First-principles data

compound	symmetry	system	method	remark	result	lab value
monoclinic titania	P2₁/c, no. 14	on the lattice of HfO2	HSE06	doubtful: a control may not isolate what it is meant to, or may not be quite as described	theoretical minimum vertical band gap 4.236 eV	unstrained TiO2 (anatase, I41/amd): smallest direct gap = 3.98 eV (experiment quoted from earlier work)
K2Li4BiAs	Pmm2	-	r²SCAN	-	lowest optical-branch frequency at the BZ center (negative for an imaginary mode) 61.34 1/cm	-